Computed values

PBE run on Co₂Ni₃CuAl₆ (Cm), -3% uniaxial strain along [001] finished: density of states within about 0.4 eV of the Fermi level = 0.496 states/eV per atom, energy relative to the unstrained cell = 7.704 meV/atom, uniaxial stress, positive in tension = -6.970 GPa
MEAM (force field) run on 21R-SiC (R3m), +0.8% biaxial strain in the (10-10) plane finished: volume = 10.5 Å³ per atom; vs experiment: unstrained SiC (P3m1): volume 10.35 Å³/atom (diffraction)
SevenNet-0 (machine-learned potential) run on alpha-quartz-type GaAsO4 (P3121), -0.8% uniaxial strain along [11-20] finished: energy relative to the unstrained cell = 0.124 meV/atom, uniaxial stress, positive in tension = -0.340 GPa
r²SCAN run on SnV₂CGe₂ (I4̄m2) finished: density = 5.812 g/cm³, mean distance to the nearest neighbour = 2.253 Å, lattice constant a = 3.194 Å, lattice constant c = 21.16 Å, mean distance from the V site to its 2 nearest neighbours = 1.890 Å